When trigonal Be₂MgN₂ (space group P3̄m1) is calculated with DFT (PBEsol), the computed energy gap is 4.00 eV.
We ran DFT-LDA on orthorhombic AlAs₃Ga₂ (space group Imm2) and found that its computed energy gap is 0.79 eV.
We ran HSE06@PBE on Al2AsP (space group P-4m2) (4 + 4 superlattice) and found that its computed energy gap is 2.01 eV.
When trigonal GaN₃Sc₂ (space group P3̄m1) is calculated with GW (G₀W₀@PBE), the computed energy gap is 1.78 eV.
We ran DFT-LDA on NiAs-type IrSn (space group P63/mmc) and found that its computed energy gap is 0.00 eV.
We ran PBE0@PBE on rock-salt MgSe (space group Fm-3m) (+3.6% shear strain between [110] and [001]) and found that its computed energy gap is 3.19 eV. Measurements on unstrained MgSe (zinc blende, F-43m) find a band gap of 4.05 eV (300 K).
When tetragonal C₂SiTi (space group P4̄m2) (ε_biax = -2% in the (110) plane) is calculated with DFT (PBE), the computed energy gap is 0.25 eV.
We ran DFT (PBE) on Ca3NSb (space group Pm-3m) (+3.6% uniaxial strain along [001], other dimensions held) and found that its computed energy gap is 0.33 eV.
We ran DFT (PBE) on trigonal B₂NP (space group P3m1) (under 1.5 GPa) and found that its computed energy gap is 0.56 eV.
When tetragonal ordered AlP₀.₅Sb₀.₅ (space group P4̄m2) (uniaxial strain ∥ [110]: -1.2%) is calculated with PBE0, the computed energy gap is 1.79 eV.
When hexagonal nickel(II) telluride (space group P6₃/mmc) (in the PdTe lattice) is calculated with HSE06 hybrid DFT, the computed energy gap is 0.00 eV.
When tetragonal HfN₃Ti₂ (space group I4/mmm) is calculated with PW91, the computed energy gap is 0.00 eV.
We ran LAK on zinc-blende indium(III) phosphide and found that its computed energy gap is 1.35 eV. As measured, it has a band gap of 1.35 eV (cubic (-43m)).
When antifluorite lithium selenide is calculated with GW (G₀W₀@PBEsol), the computed energy gap is 4.34 eV.
When tetragonal ordered Sc₀.₅In₀.₅N (space group P4/mmm) (under 3 GPa) is calculated with GW (G₀W₀@LDA), the computed energy gap is 1.46 eV.
We ran GW (G₀W₀@PBE) on half-Heusler ScPdSb (space group F-43m) and found that its computed energy gap is 0.47 eV. As measured, it has a band gap of 0.23 eV.
We ran RPBE on trigonal AlBPSb (space group P3m1) (in the GaBPSb lattice) and found that its computed energy gap is 0.76 eV.
When zinc-blende AlAs (space group F-43m) is calculated with AM05, the computed energy gap is 1.41 eV. In the lab, it shows a band gap of 2.15 eV (zincblende, 300 K, indirect).
When cubic AgIr₃ (space group Pm3̄m) is calculated with DFT (PBEsol), the computed energy gap is 0.00 eV.
We ran GW (G₀W₀@PBE) on cubic zinc(II) selenide (space group F4̄3m) (in the ZnS lattice) and found that its computed energy gap is 3.16 eV. Experiment gives unstrained ZnSe (wurtzite, P63mc) a band gap of 2.8 eV (300 K, direct).
When w-boron nitride (under 10 GPa) is calculated with WC, the computed energy gap is 5.09 eV. When BN (phase not stated) at ambient pressure is measured, the band gap is 6.4 eV (300 K, indirect).
When trigonal Al₂AsGaP₂ (space group P3m1) (ε_biax = +1% in the (0001) plane) is calculated with GW (G₀W₀@PBEsol), the computed energy gap is 2.01 eV.
When antifluorite Na2Se (space group Fm-3m) is calculated with GW (G₀W₀@PBEsol), the computed energy gap is 3.57 eV.
When cubic ruthenium diselenide (space group Pa3̄) is calculated with PBE0@PBE, the computed energy gap is 1.60 eV. Experiment gives it an optical gap of 1.0 eV (300 K, direct).
We ran WC on SrSi2 (space group P-3m1) and found that its computed energy gap is 0.00 eV. In the lab, SrSi2 (P4332) shows a band gap of 0.04 eV (polycrystal, electrical transport).
When NaCl-type hafnium monocarbide (ε_biax = +1% in the (110) plane) is calculated with DFT (PBE), the computed energy gap is 0.00 eV.
When CsCl-type rubidium iodide is calculated with HSE06@PBE, the computed energy gap is 4.48 eV. When RbI (rocksalt, Fm-3m) is measured, the band gap is 6.1 eV.
When Sc2InYN4 (space group Cmmm) is calculated with HSE06 hybrid DFT, the computed energy gap is 1.84 eV.
We ran LAK on hexagonal CRuTiW (space group P6̄m2) (in the TiWAlC lattice) and found that its computed energy gap is 0.00 eV.
When rhombohedral C₂SiZr (space group R3m) (uniaxial strain ∥ [0001]: +1.5%) is calculated with HSE06@PBE, the computed energy gap is 1.73 eV.
When spinel magnesium orthogermanate is calculated with HSE06@PBE, the computed energy gap is 5.14 eV. When Mg2GeO4 (spinel, Fd-3m) is measured, the optical gap is 5.1 eV (film, spectroscopic ellipsometry).
When tetragonal CdSc₂Se₄ (space group I4̄) is calculated with DFT (PBEsol), the computed energy gap is 1.95 eV.